- ZnSr<sub>2</sub>TeO<sub>6</sub> (space group C2/m), -0.75% equibiaxial strain in (001): GGA-PBEsol lattice constant a 9.629 Å, lattice constant b 5.563 Å, lattice constant c 5.692 Å, density 6.190 g/cm³, mean distance to the nearest neighbour 2.061 Å, shortest distance from Sr to its first shell of neighbours 2.501 Å [expt.: ZnSr2TeO6 (C2/m): b = 5.62 Å (room-temperature powder XRD, on the paper's own axes)]
- CrGd<sub>3</sub>BeS<sub>7</sub> (space group P6<sub>3</sub>): PBE+U lattice constant a 9.691 Å, lattice constant c 6.042 Å